Simulation summary

When the (10-10) surface of BaMgCu2 [P63/mmc] (7.8 Å film) is calculated with HSE06 hybrid DFT, the theoretical Eg is 0.00 eV.
When tetragonal hafnium nickel antimonide HfNi6Sb [P4/mmm] is calculated with r2SCAN meta-GGA, the density of states N(E) averaged over approximately EF ± 0.4 eV is 0.518 states/eV per atom.
We ran HISS on the monoclinic Hg2Zn3S4Se (010) surface [Cm] (film 7.9 angstroms in thickness) and found that its theoretical Eg is 2.85 eV.
We ran HSE06 hybrid DFT on fluorine-site chlorine in tetragonal barium magnesium bismuth fluoride BaMgBiF [P4/nmm] (substituted fraction x = 1/8) and found that its theoretical width of the largest electronic gap close to EF is 1.514 eV and its theoretical HOMO-LUMO gap is 1.514 eV. Experiment gives undoped BaMgBiF (LaOAgS-type (1111) tetragonal, P4/nmm) a band gap of 0.9 eV (powder, diffuse reflectance).
We ran HSE06 hybrid DFT on silver-site indium (10-fold site) in triclinic intermetallic SrAg8Ga4 [P-1] (substituted fraction x = 1/16) and found that its ΔE_sub is 0.22 eV.
When a neutral H interstitial in Pb2Sn2SeTe3 [R-3m] (32-atom cell) is calculated with HSE06 hybrid DFT, the theoretical HOMO-LUMO gap is 0.000 eV.
We ran r2SCAN meta-GGA on Ir2RhAl4 [P2/m] and found that its density of states N(E) averaged over approximately EF ± 0.4 eV is 0.373 states/eV per atom and its E_mix (ref. Ir3Al4 and Rh3Al4, both R-3m) is 8.375 meV atom⁻¹.
When a neutral tin vacancy (4-fold site) in rhombohedral palladium tin antimonide Pd2Sn4Sb [R-3m] (28-atom host supercell) is calculated with r2SCAN meta-GGA, the average outward relaxation of the first-neighbor shell around the defect is 0.190 angstrom and the largest host-atom relaxation distance is 0.370 angstrom.
When a neutral chlorine vacancy in tetragonal beryllium copper chloride BeCu2Cl4 [I-42m] (35-atom host supercell) is calculated with r2SCAN meta-GGA, the average outward relaxation of the first-neighbor shell around the defect is -0.700 angstrom and the largest host-atom relaxation distance is 1.056 angstrom.
When monoclinic La2Mn2CGe2 [C2/m] is calculated with r²SCAN-L, the density of states N(E) averaged over approximately EF ± 0.4 eV is 0.933 states/eV per atom.
When the (110) surface of AgCu7 [P4/mmm] (5.5 Å film) is calculated with r2SCAN meta-GGA, the work function Φ is 4.51 eV.
When selenium-site bromine (site 2 of 4) in triclinic In5Ga3Se4S4 [P1] (substituted fraction x = 1/8) is calculated with rVV10, the theoretical width of the largest electronic gap close to EF is 0.279 eV and the theoretical HOMO-LUMO gap is 0.000 eV.
When a neutral magnesium vacancy (site 2 of 2) in orthorhombic intermetallic Mg2Au [Pnma] (24-atom host supercell) is calculated with WC, the density of states N(E) averaged over approximately EF ± 0.4 eV is 0.335 states/eV per atom.
We ran r2SCAN meta-GGA on orthorhombic intermetallic Y5Ru2Au [Fmmm] and found that its lattice parameter a is 10.74 angstrom, its b-axis lattice constant is 10.74 angstrom and its unit cell dimension c is 13.45 angstrom.
When orthorhombic iridium ruthenium oxide Ir3RuO8 [Immm] is calculated with r²SCAN+rVV10, the ΔEf is -1.05 eV/atom.
We ran r2SCAN meta-GGA on sulfur-site chlorine (site 3 of 4) in seligmannite CuPbAsS3 (substituted fraction x = 1/12) and found that its net μ_spin per cell is 1 μ_B and its largest local spin magnetic moment μ_spin is 0.310 μ_B.
When a neutral gallium-on-antimony antisite in trigonal barium gallium antimonide Ba6GaSb2 [P31m] (27-atom host supercell) is calculated with r2SCAN meta-GGA, the density of states N(E) averaged over approximately EF ± 0.4 eV is 0.733 states/eV per atom.
We ran optB88-vdW on cubic intermetallic TiIrZn2 [F-43m] and found that its density of states N(E) averaged over approximately EF ± 0.2 eV is 0.773 states/eV per atom and its average electron speed at the Fermi level is 3.162 10⁵ m/s.
We ran r2SCAN meta-GGA on the tetragonal intermetallic Ti6IrCo (100) surface [I4/mmm] (film 10.6 angstroms in thickness) (remark: doubtful) and found that its work function Φ is 4.14 eV.
When the cubic intermetallic Sr2Ca6Ir (111) surface [Fm-3m] (film 13.0 angstroms in thickness) is calculated with HSE06 hybrid DFT, the work function Φ is 2.71 eV.
We ran r2SCAN meta-GGA on RhCo7 [P-6m2] and found that its density of states N(E) averaged over approximately EF ± 0.4 eV is 0.824 states/eV per atom, its spin polarisation near the Fermi level is -63.52 % and its largest local spin magnetic moment μ_spin is 1.863 μ_B.
When a neutral interstitial hydrogen atom in tetragonal titanium manganese selenide Ti4MnSe8 [I-4m2] (26-atom host supercell) is calculated with r2SCAN meta-GGA, the density of states N(E) averaged over approximately EF ± 0.4 eV is 0.415 states/eV per atom, the spin polarisation near the Fermi level is 61.41 %, the net μ_spin per cell is 12.98 μ_B and the largest local spin magnetic moment μ_spin is 4.316 μ_B.
We ran PBEsol+DMFT on orthorhombic Mn7As3P [Amm2] and found that its maximum dynamically screened moment of a d shell in the paramagnetic state is 3.826 μ_B and its largest unscreened (instantaneous) d-shell local moment is 3.933 μ_B.
When the tetragonal potassium rhodium phosphide KRh2P2 (101) surface [I4/mmm] (film 7.4 angstroms in thickness) is calculated with GGA-PBEsol, the density of states N(E) averaged over approximately EF ± 0.2 eV is 0.688 states/eV per atom.